With BLYP, we obtain for hcp Sc (P63/mmc) a Sc spin moment of 0.00 Bohr magnetons.
With HSE, we obtain for Sc2Al (P63/mmc) a Sc spin moment of 0.28 Bohr magnetons.
With vdW-DF2, we obtain for hexagonal Sc3In a Sc spin moment of 0.32 Bohr magnetons. Measurements on it find an ordered moment of 0.045 μB (for Sc, zero-field magnetization extrapolated to T = 0).
With LAK, we obtain for Sc2Co (I4/mcm) a Sc spin moment of 0.00 Bohr magnetons and a Co spin moment of 1.51 Bohr magnetons.